First-principles data

InAl3N3As [R3m], +1.5% biaxial strain in the (0001) plane
functional: MACE-MPA-0 (machine-learned potential)
average volume per atom: 14.7 A^3/atom

Sr2PtAl [No. 160], +2% uniaxial strain along [11-20]
functional: BEEF-vdW
remark: doubtful
strain energy per atom: 1.198 meV/atom

ordered Si0.5Ge0.5 [No. 194]
functional: r2SCAN meta-GGA
D(E) averaged from about 0.2 eV below to about 0.2 eV above E_F: 0.320 states/eV per atom
Fermi-surface average of v_F: 12.14 10⁵ m/s
relative energy vs. the sphalerite-type polymorph: 454.1 meV/atom

ordered In0.6Al0.4P0.4Sb0.6 [No. 160]
functional: HISS
calculated lowest direct bandgap: 0.646 eV

A15 Ta3Pt
functional: MS2
calculated electronic band gap: 0.00 eV
experimental value: band gap 0 eV (A15, a metal, no gap)

CuGaSe2 [No. 121]
functional: PET-MAD-S 1.6 (machine-learned potential)
average volume per atom: 23.9 A^3/atom
experimental value: CuGaSe2 (I-42d): volume 21.76 Å³/atom (293 K, diffraction)

ScZr3 [No. 187]
functional: DFT (PBEsol)
electron-phonon resistivity at 300 K: 69.0 micro-ohm cm

PtCo4Pd [No. 10]
functional: r2SCAN+rVV10
total magnetic moment per atom: 1.35 Bohr magnetons per atom